Task: estimate the optPBE-vdW result for a neutral iridium-on-hafnium antisite in cubic ScHfIrCo in F-43m, #216 (simulation box of 32 atoms).
Answer: DOS near E_F (about ±0.4 eV) 0.643 states/eV per atom, near-E_F spin polarization -1.35 %, net spin magnetic moment per cell 7.914 μ_B and maximum spin magnetic moment on a single atom 1.098 μ_B

Q: What does HISS give for the (0 0 1) monoclinic Au2Ag8In surface in C2/m, #12 (18.7 Å thick)?
A: The theoretical energy gap is 0.00 eV.

Task: estimate the PBEsol result for tin-site gallium in tetragonal Ag6SnSb in P4/mmm, #123 (1 out of 4) (remark: doubtful).
Answer: energy of substitution 0.12 eV

Q: What does r²SCAN give for tellurium-site bromine (4-fold site) in orthorhombic Sc3Te4 in Pbam, #55 (1 out of 16)?
A: The energy of substitution is -0.27 eV.

Q: What does PBEsol give for aluminum-site bismuth in NiAs-type AlAs in P6_3/mmc, #194 (1 out of 18)?
A: The energy of substitution is 1.65 eV.

Q: What does SevenNet-l3i5 (machine-learned potential) give for the (1 0 0) tetragonal Y2Ni2Sn surface in P4/mbm, #127 (10.9 Å thick)?
A: The surface energy is 1.04 J/m^2.

Task: estimate the r2SCAN+SOC result for the (1 0 0) tetragonal ZrAg2 surface in I4/mmm, #139 (3.5 Å thick).
Answer: surface energy 1.64 J/m^2

Task: estimate the MACE-MPA-0 (machine-learned potential) result for a neutral iron-on-gallium antisite (next to 1 Fe, 1 Ga and 2 Ir) in orthorhombic Y2FeIrGa4 in Amm2, #38 (relative to the pure elements, supercell of 32 atoms) (remark: not the ground state).
Answer: formation energy E_f 1.12 eV

Task: estimate the PET-MAD-S 1.6 (machine-learned potential) result for tetragonal BaRuIrAs2 in I-4m2, #119.
Answer: formation energy per atom -0.83 eV atom⁻¹

Q: What does BEEF-vdW give for Mg3Ni2In2 in R-3m?
A: The DOS near E_F (about ±0.2 eV) is 0.327 states/eV per atom.

Q: What does r²SCAN give for the (1 0 0) tetragonal Pd7In surface in I4/mmm, #139 (9.8 Å thick)?
A: The surface energy is 1.62 J/m^2.

Q: What does HSE06 give for copper-site lead in tetragonal Ag3CuCl4 in I-42m, #121 (1 out of 4)?
A: The theoretical largest gap near E_F is 1.825 eV and the theoretical HOMO-LUMO gap is 0.000 eV.

Task: estimate the rigid-ion Morse (force field) result for orthorhombic SiO2 in Ibam, #72.
Answer: volume per atom 12.1 Å³ per atom
As measured, SiO2 (P3221) has a volume of 12.56 Å³/atom (diffraction).

Q: What does SCAN+rVV10 give for a thin film exposing the (001) face of NiGaO3 (film thickness ca. 9 Å, {0001} surface in the underlying hexagonal setting)?
A: The EA is 5.46 eV.

Task: estimate the r²SCAN result for the (1 1 0) tetragonal Ti2MoMn3 surface in P4/mmm, #123 (4.2 Å thick) (remark: doubtful).
Answer: surface energy 2.18 J/m^2

Task: estimate the EAM (force field) result for tetragonal Ti4CoCu3 in I4mm, #107.
Answer: lowest q = 0 optical phonon frequency ν_opt (minus sign if imaginary) 76.65 1/cm

Q: What does PBEsol+U give for zirconium-site iron in cubic Zr3N4 (1 out of 12) (remark: doubtful: the moment doesn't fit the electron count, so bands are partly filled on this k-mesh)?
A: The net spin magnetic moment per cell is 5.105 μ_B and the maximum spin magnetic moment on a single atom is 4.011 μ_B.

Task: estimate the HSE03 result for the (0 1 0) orthorhombic HfZr4CN4 surface in Imm2, #44 (6.8 Å thick) (remark: doubtful: it includes the strain energy of another functional's geometry).
Answer: surface energy 1.55 J/m^2

Task: estimate the BEEF-vdW result for the (0 1 0) monoclinic MgRuGa2 surface in P2_1/c, #14 (7.4 Å thick).
Answer: DOS near E_F (about ±0.2 eV) 0.499 states/eV per atom

Q: What does r²SCAN give for orthorhombic AuCu2Zn in F222, #22?
A: The DOS near E_F (about ±0.4 eV) is 0.281 states/eV per atom, the modulus of rigidity (Hill average) is 38.54 GPa, the Hill Young's modulus E_H is 106.5 GPa, the polycrystalline Poisson's ratio ν (Hill average) is 0.381, the isotropic aggregate V_P is 4.096 km/s and the v_t (polycrystal) is 1.796 km/s.

Q: What does HSEsol give for a neutral vacant tin site (site 3 of 4) in trigonal VSn4S5Se5 in P3m1, #156 (simulation box of 45 atoms) (remark: doubtful: the run may have ended in a false, metastable or unconverged electronic or spin state)?
A: The net spin magnetic moment per cell is 3.009 μ_B.

Q: What does r²SCAN give for a neutral vacant sulfur site (next to 1 Cu and 3 In) in rhombohedral CuInS2 in R3m, #160 (relative to the pure elements, supercell of 28 atoms)?
A: The formation energy E_f is 2.24 eV.

Q: What does PBEsol give for tetragonal CaCo2SiGe in I4mm, #107?
A: The DOS near E_F (about ±0.4 eV) is 0.520 states/eV per atom, the modulus of rigidity (Hill average) is 77.16 GPa, the Hill Young's modulus E_H is 189.5 GPa, the elastic constant C11 is 219.1 GPa, the elastic constant C12 is 78.29 GPa and the elastic constant C13 is 70.93 GPa.

Task: estimate the r²SCAN result for monoclinic ScCoTiSi2 in C2/m, #12.
Answer: unit-cell edge length a 9.522 Å, cell length b 3.885 Å, unit cell dimension c 9.178 Å, density 4.674 g cm⁻³, mean nearest-neighbour distance 2.409 Å and angle between the a and c axes of the conventional cell 119.5 degrees

Task: estimate the HSE06 result for a neutral helium interstitial in glaserite-type Cs3NaMo2O8 (relative to the pure elements, supercell of 28 atoms).
Answer: formation energy E_f 0.40 eV

Q: What does PBEsol+DMFT give for germanium-site chromium in chalcopyrite CdGeAs2 (dopant: Cr, 25%)?
A: The largest paramagnetic-state d-shell local moment at long times is 2.688 μ_B and the maximum instantaneous local moment of a d shell is 3.084 μ_B.

Q: What does vdW-DF-C09 give for the (1 0 0) orthorhombic V3Ru5 surface in Pbam, #55 (5.2 Å thick)?
A: The DOS near E_F (about ±0.2 eV) is 0.976 states/eV per atom.

Q: What does PBEsol give for a thin film exposing the (010) face of GdSi (thickness ~8 Å, Ti replacing the outermost Gd atoms)?
A: The net magnetic moment μ is 1.78 μ_B/atom.

Q: What does PBEsol give for aluminum-site vanadium in L21 Co2FeAl (dopant: V, 12.5%)?
A: The unit-cell edge length a is 5.632 Å, the avg. dopant–NN distance (8 neighbors) is 2.411 Å and the per-atom volume change ΔV/V_0 is 0.290 %.

Q: What does r2SCAN+rVV10 give for the (10-11) rhombohedral Pd2Ni3 surface in R-3m, #166 (6.8 Å thick)?
A: The workfunction is 4.76 eV.

Task: estimate the r²SCAN result for a neutral vacant nitrogen site (site 1 of 3) in trigonal Nb5WC3N3 in P3m1, #156 (simulation box of 48 atoms).
Answer: average outward movement of the atoms coordinating the defect site 0.029 Å and maximum host-atom displacement 0.032 Å

Task: estimate the r²SCAN result for a neutral Mg vacancy (site 1 of 2) in Mg2HgZnTe4 in Pm (32-atom cell).
Answer: theoretical largest gap near E_F 1.031 eV and theoretical HOMO-LUMO gap 0.000 eV